formula  space group  case  theory  result  measured
Mg3Zn4O7  Cm  Cm order with 43% unlike pairs  rigid-ion Morse (force field)  mean atomic volume 11.8 Å³/atom  -
ordered Mg₀.₇₅Cd₀.₁₂₅Zn₀.₁₂₅O  P2/m  -  PBEsol  theoretical band gap E_g 2.70 eV  -
ordered GeS₀.₇₅Se₀.₂₅  -  2D slab  rev-vdW-DF2  ionization energy 4.79 eV  -
VN  P6₃mc  ε_biax = +1% in the (0001) plane  SCAN  mean atomic volume 10.6 Å³/atom  unstrained VN (Fm-3m): volume = 8.82 Å³/atom (293 K, diffraction)